First-principles data

Within BLYP, the (1 1 0) facet of zircon-type scandium vanadate (I41/amd) (slab thickness = 4.8 Å) is found to have a calculated smallest direct gap of 2.848 eV. When bulk ScVO4 (I41/amd) is measured, the optical gap is 3.49 eV (77 K, lowest band of the luminescence excitation spectrum).